Simulation summary

Ta2MoCN2 (#38) | DFT-PBE | formation energy per atom -0.8 eV atom⁻¹
ordered W0.75Mo0.25B2 (#156) | DFT-PBE | formation energy per atom -0.4 eV atom⁻¹
ordered Cs0.5K0.5Cl0.5I0.5 (#160) | DFT-PBE | formation energy per atom -1.8 eV atom⁻¹
WMoPtSi3 (#38) | TPSS (remark: doubtful: it includes the strain energy of another functional's geometry) | formation energy per atom -0.1 eV atom⁻¹
Sn3S4Se2 (P-3m1), P-3m1 order with 33% unlike pairs | PET-MAD-S 1.6+D3(BJ) (machine-learned potential) | formation energy per atom -0.5 eV atom⁻¹
cubic BaSnO3 | DFT-PBE | formation energy per atom -2.1 eV atom⁻¹
MoVC2 (P-3m1) | DFT-PBE | formation energy per atom -0.1 eV atom⁻¹
InAg3O2 (#166) | DFT-PBEsol | formation energy per atom -0.2 eV atom⁻¹
WVCN (#10) | DFT-r2SCAN | formation energy per atom -0.5 eV atom⁻¹
LuSe (#194) | DFT (LDA) | formation energy per atom -1.7 eV atom⁻¹
ZrSi2O (#65) | DFT-PBEsol | formation energy per atom -0.9 eV atom⁻¹
YInAl2As4 (#123) | DFT-r2SCAN | formation energy per atom -0.5 eV atom⁻¹
WRuSi (#189) | PET-OMat-S (machine-learned potential) | formation energy per atom -0.2 eV atom⁻¹
WPtPd2Si4 (#6) | BLYP | formation energy per atom -0.3 eV atom⁻¹
ordered Cd0.5Zn0.5S (#160) | DFT-PBE (remark: doubtful: it includes the strain energy of another functional's geometry) | formation energy per atom -0.7 eV atom⁻¹
TmCoAs (P63/mmc) | DFT-PBE | formation energy per atom -0.8 eV atom⁻¹
InNbO4 (#65) | DFT-PBE | formation energy per atom -2.2 eV atom⁻¹
TiSi3O8 (#12) | DFT-r2SCAN | formation energy per atom -2.9 eV atom⁻¹
B4AsSb3 (#38) | PBE+D3(BJ) | formation energy per atom 0.3 eV atom⁻¹
PtAgRhAl (#47) | DFT (LDA) | formation energy per atom -0.4 eV atom⁻¹
ordered CdSnS1.5Te0.5 (#156) | PBE+D3(BJ) | formation energy per atom -0.4 eV atom⁻¹
Sr2CoAlO5 (#46) | PBE+U | formation energy per atom -2.8 eV atom⁻¹
fluorite TiO2 (Fm-3m) | LAK (remark: doubtful: it includes the strain energy of another functional's geometry) | formation energy per atom -3.1 eV atom⁻¹; vs experiment: TiO2 (phase not stated): formation enthalpy -944.7 kJ/mol (298 K)
ScTi3Al12 (P4mm) | MACE-MPA-0 (machine-learned potential) | formation energy per atom -0.4 eV atom⁻¹
LaAlO3 (#11) | PW91 (remark: doubtful: it includes the strain energy of another functional's geometry) | formation energy per atom -3.3 eV atom⁻¹; vs experiment: La2Al2O6 (R-3c): formation enthalpy -3588 kJ/mol (298 K)
TiSiSb2O (#8) | DFT-PBE (remark: doubtful: it includes the strain energy of another functional's geometry) | formation energy per atom -0.7 eV atom⁻¹
SrPbO3 (#140) | MACE-MPA-0 (machine-learned potential) | formation energy per atom -1.9 eV atom⁻¹; vs experiment: SrPbO3 (Pnma): formation enthalpy -949.4 kJ/mol (powder, 298.15 K, isoperibol solution calorimetry in 6M HCl)
Cd3Hg3SeTe5 (#8) | PET-OMat-S (machine-learned potential) | formation energy per atom -0.3 eV atom⁻¹
Hf3SiO4 (#44) | DFT-PBEsol | formation energy per atom -2.2 eV atom⁻¹
HfTaTiSi6 (P2) | MACE-MPA-0 (machine-learned potential) | formation energy per atom -0.5 eV atom⁻¹
W2Ni3Co3 (Amm2) | PET-OMat-S (machine-learned potential) | formation energy per atom -0.1 eV atom⁻¹
Ge3N4 (#159) | PBE+D3(BJ) (remark: doubtful: it includes the strain energy of another functional's geometry) | formation energy per atom -0.1 eV atom⁻¹; vs experiment: Ge3N4 (phase not stated): formation enthalpy -15.1 kcal/mol (298 K)